DFT results

| Crystal | Symmetry | Case | Functional | Remark | Atomic volume [Å3/atom] | measured |
|---|---|---|---|---|---|---|
| Ga₃Ta₅ | I4/mcm | +1.6% biaxial strain in the (110) plane | PBEsol | - | 17 | - |
| TaAlSi | P21/m | +1.5% biaxial strain in the (010) plane | CHGNet 0.3.0 (machine-learned potential) | - | 16 | - |
| gallium oxide | Pbca | - | PET-OMat-S (machine-learned potential) | - | 10 | Ga2O3 (C2/m): volume = 10.44 Å³/atom (273 K, diffraction) |
| Al₄Co₅Ti₃ | Pmm2 | - | MACE-MPA-0 (machine-learned potential) | - | 13 | - |
| Mo₄W₂Ta₃ | P3̄m1 | - | MACE-MPA-0 (machine-learned potential) | - | 17 | - |
| GaIn₃Te₃Se | Cm | - | PBEsol | - | 27 | - |
| C₁₄H₁₄N₄O₆ | P1̄ | at 6 GPa | r²SCAN+rVV10 | - | 7 | C14H14N4O6 (P-1) at ambient pressure: volume = 9.58 Å³/atom (150 K, diffraction) |
| vacancy-ordered double perovskite rubidium hexachloroplatinate | - | -0.5% biaxial strain in the (001) plane | vdW-DF2 | - | 29 | unstrained Rb2PtCl6 (Fm-3m): volume = 26.81 Å³/atom (diffraction) |
| B20 cobalt monosilicide | P2₁3 | - | N12 | - | 11 | - |
| zinc nitride | Fmmm | -2.4% uniaxial strain along [001] | r2SCAN | - | 12 | - |
| Bi₂UO₆ | P3̄m1 | +1% biaxial strain in the (0001) plane | PBEsol+SOC | - | 14 | - |
| Hg₂Cs₂S₃ | C2/m | - | HSE06 | - | 33 | - |
| C7H8S | P21 | - | rVV10 | - | 10 | - |
| Mg2Hg2SSe3 | R3m | - | HSE06 | - | 27 | - |
| MoSnS₄ | Pmma | +1.6% biaxial strain in the (010) plane | rev-vdW-DF2 | - | 20 | - |
| Sn₃Mg₄ | Immm | at 1.5 GPa | PBEsol | - | 22 | - |
| GeSiO₄ | P4̄2₁m | - | r2SCAN | - | 9 | - |
| CoRu₃WTi₃ | P4mm | - | r2SCAN | - | 14 | - |
| AlRhRuTi | F4̄3m | -1.2% biaxial strain in the (110) plane | PBEsol | - | 13 | - |
| Li₂RbBrCl₂ | Immm | +1.6% uniaxial strain along [010] | r²SCAN+rVV10 | - | 24 | - |
| NiCoSi | Pnma | at 5 GPa | PBEsol | - | 10 | - |
| CrGeO3 | Pmma | no spin | r²SCAN+rVV10 | - | 10 | - |
| PtTi₃Si₄ | Pm | -0.75% uniaxial strain along [001] | r2SCAN | - | 15 | - |
| Al₆Cu₂AgNi | P3m1 | - | HSE03+SOC | - | 15 | - |
| Zr6RuGa2 | P-62m | - | r2SCAN | - | 20 | - |
| V₂TaTiC₄ | C2/m | - | PBEsol | - | 10 | - |
| In₅Pt₂Hf₄ | P2/m | -1.5% biaxial strain in the (001) plane | r2SCAN | - | 21 | - |
| K₂CAs₂ | I4/mmm | - | PBEsol | - | 38 | - |
| Cd2SnGeP3As | P1 | - | MACE-MPA-0 (machine-learned potential) | - | 25 | - |
| NpSn3 | Pm-3m | - | PBEsol | - | 24 | volume = 24.77 Å³/atom (diffraction) |
| Mo₄WNb₃ | P4/mmm | - | PBEsol | - | 16 | - |
| sulfur dioxide | Aea2 | - | r²SCAN+D3(BJ) | doubtful | 17 | volume = 18.45 Å³/atom (143 K, diffraction) |